DFT results

SevenNet-0 (machine-learned potential) predicts that S3SeSn4 (space group Pm-3m) has a volume of 25.7 Å³/atom. LDA gives Pb2SSe (space group P4/mmm) (remark: doubtful: the gap is so narrow that the bands may be crossed or inverted) a calculated band gap of 0.13 eV. When PbS0.5Se0.5 (alloy, Fm-3m) is measured, the band gap is 0.33 eV (300 K). LDA gives neutral antisite Mo on the Zr sublattice (Mo_Zr) (site 2 of 2) in MoS3TeZr (space group P3m1) (36-atom host supercell, chemical potentials taken from the elemental phases) (remark: doubtful: it includes the strain energy of another functional's geometry) a formation energy of 2.17 eV. PBEsol gives NaH3SeO5 (space group Cc) a volume of 11.7 Å³/atom. r2SCAN+SOC gives lanthanum nickel dicarbide (space group Amm2) a density of states within about 0.4 eV of the Fermi level of 0.414 states/eV per atom. PBEsol gives a neutral Ni-on-S antisite in NiCo2S4 (space group I41/amd) (28-atom cell) (remark: doubtful) a net spin moment of the cell of 0.024 μB and a largest spin moment on one atom of 0.011 μB. PBE+D3(BJ) gives an isolated sheet of Mo2Re2S10W (space group Cm) (2 ML) a cleavage energy of 0.55 J/m2. PBE predicts that C4Si3Sn (space group P3m1) has a lattice constant a of 3.222 Å, a lattice constant c of 10.61 Å, a density of 4.369 g/cm³, a mean distance to the nearest neighbour of 1.919 Å and a shortest distance between two atoms of 1.856 Å. r2SCAN+D4 gives L12 MgAg3 (space group Pm-3m) a density of states within about 0.2 eV of the Fermi level of 0.276 states/eV per atom and a mean Fermi velocity of 12.79 10⁵ m/s. LDA predicts that Hf4ZrN5 (space group Immm) has a calculated band gap of 0.00 eV. PBEsol predicts that a Si substitutional on Sb (Si_Sb) in AgCdSb (space group F-43m) (1-in-8 replacement) (remark: doubtful: it includes the strain energy of another functional's geometry) has a substitution energy of 0.88 eV. PET-MAD-S 1.6+D3(BJ) (machine-learned potential) predicts that Rb8S3Se (space group Pm-3m) has a bulk modulus of 18 GPa.